First-principles data

## LiTaW$_{2}$B$_{6}$ (P$\bar{1}$, triclinic)
GGA-PBE results
E$_{f}$: -0.5 eV per atom

## Fe(OH)$_{3}$·H$_{2}$O (P1, triclinic)
r2SCAN+U+rVV10 results
maximum on-site magnetic moment: 4.01 μ_B
volume magnetization μ$_{0M}$: 0.00 T
FM stabilisation energy against the most favourable competing order: -102 meV per magnetic atom

## Mn$_{2}$Rh$_{3}$Ge (Immm, orthorhombic)
r2SCAN+rVV10 results
magnetization M: 1.5 μ_B/atom

## Rb$_{2}$CoI$_{4}$ (P2$_{1}$/m, monoclinic)
r2SCAN+rVV10 results
E$_{f}$: -1.1 eV per atom

## NiAs-type zirconium monotelluride
r2SCAN meta-GGA results
magnetization M: 0.0 μ_B/atom

## barium thorium oxide (Imma, orthorhombic)
HSE06 hybrid DFT results
E$_{f}$: -3.4 eV per atom

## Na$_{2}$CuAs (Cmcm, orthorhombic)
GGA-PBE results
magnetization M: 0.0 μ_B/atom

## Rb2SiF6 (Fm-3m)
r2SCAN+rVV10, quasi-harmonic to first order results
α$_{V}$/3 at 300 K (r2SCAN): 43.4 10⁻⁶/K
average Grüneisen parameter at 300 K (r2SCAN): 1.53
isochoric temperature derivative of pressure at 300 K from r2SCAN: 3.14 MPa/K

## BaCaAs (I4/mmm)
r2SCAN+rVV10 results
magnetization M: 0.0 μ_B/atom

## 2H-LiNbS$_{2}$
GGA-PBE results
E$_{f}$: -1.3 eV per atom

## SmTl (Cmcm, orthorhombic)
GGA-PBE results
density: 9.65 g/cm³
E$_{compound}$ − E$_{competing}$ phases: 34 meV atom⁻¹
total DOS at the Fermi energy: 1.02 per eV per atom

## RuRhIn$_{2}$ (Fm$\bar{3}$m, cubic), ISPIN = 1
r2SCAN meta-GGA results
modulus of rigidity: 86 GPa
elastic modulus: 223 GPa

## SrAcInO$_{4}$ (P2$_{1}$/c, monoclinic), ISPIN = 1
r2SCAN meta-GGA results
volume: 17 A^3/atom

## ScNiGe (P6$_{3}$/mmc, hexagonal)
r2SCAN meta-GGA results
magnetization M: 0.0 μ_B/atom

## strontium digermanide (Cmmm, orthorhombic)
r2SCAN meta-GGA results
volume: 26 A^3/atom
experimental value: SrGe2 (P-3m1): volume = 25.11 Å³/atom (diffraction)

## BaCuAuH (P3m1, trigonal)
r2SCAN meta-GGA results
volume: 21 A^3/atom